First-principles data

## K2Mg2Si2O7 in P-31m, at 4.5 GPa
HSE06 hybrid DFT results
remark: without LO-TO splitting
highest-frequency Γ mode without LO–TO splitting: 971 cm-1

## Ti2N (titanium nitride) in R-3m
PET-OMAD-S (machine-learned potential) results
remark: without LO-TO splitting
highest-frequency Γ mode without LO–TO splitting: 617 cm-1

## POFCl2 in P21/c, at 8 GPa
MACE-MPA-0+D3(BJ) (machine-learned potential) results
remark: without LO-TO splitting
highest-frequency Γ mode without LO–TO splitting: 1276 cm-1

## TlHfS2Cl in P2_1/m, under uniaxial strain of +3% in the [010] direction, other dimensions fixed
GGA-PBEsol results
remark: without LO-TO splitting
highest-frequency Γ mode without LO–TO splitting: 322 cm-1

## Ti2AlC (titanium aluminum carbide) in R-3m
r2SCAN meta-GGA results
remark: without LO-TO splitting
highest-frequency Γ mode without LO–TO splitting: 652 cm-1

## Mo-Ni-Zn compound MoNi3Zn2 in P4/mmm
GGA-PBEsol results
remark: without LO-TO splitting
highest-frequency Γ mode without LO–TO splitting: 266 cm-1

## Sr2SBr2 in R-3m
rVV10 results
remark: without LO-TO splitting
highest-frequency Γ mode without LO–TO splitting: 225 cm-1

## In4NP2Sb in P-4m2
DFT-LDA results
remark: without LO-TO splitting
highest-frequency Γ mode without LO–TO splitting: 393 cm-1

## AgAlTe2 (silver aluminum telluride) in I-42d, pressure: 2 GPa
GGA-PBEsol results
remark: without LO-TO splitting
highest-frequency Γ mode without LO–TO splitting: 326 cm-1

## NbTe2 (niobium telluride) in R3m
rVV10 results
remark: without LO-TO splitting
highest-frequency Γ mode without LO–TO splitting: 224 cm-1
experimental value: NbTe2 (monoclinic distorted 1T, C2/m): highest zone-centre phonon 254.1 cm⁻¹ (Raman spectroscopy)

## N2O in Pnma, pressure: 4 GPa
DFT-LDA results
remark: without LO-TO splitting
highest-frequency Γ mode without LO–TO splitting: 2313 cm-1

## MgCdZnTe3 (magnesium cadmium zinc telluride) in P1
r2SCAN meta-GGA results
remark: without LO-TO splitting
highest-frequency Γ mode without LO–TO splitting: 258 cm-1

## Y6C3Se2S in C2/m, +1% biaxial strain parallel to (001)
GGA-PBEsol results
remark: without LO-TO splitting
highest-frequency Γ mode without LO–TO splitting: 444 cm-1

## Ca-La-Ag-Ga compound CaLaAgGa in F-43m, using the CaLaCuGa cell parameters
HSEsol results
remark: without LO-TO splitting
highest-frequency Γ mode without LO–TO splitting: 189 cm-1

## Ru2GeAl in P4/mmm
HSE06 hybrid DFT results
remark: without LO-TO splitting
highest-frequency Γ mode without LO–TO splitting: 360 cm-1

## In2AlAsSb2 in I-4m2, +4.5% biaxial strain parallel to (001)
r2SCAN meta-GGA results
remark: without LO-TO splitting
highest-frequency Γ mode without LO–TO splitting: 299 cm-1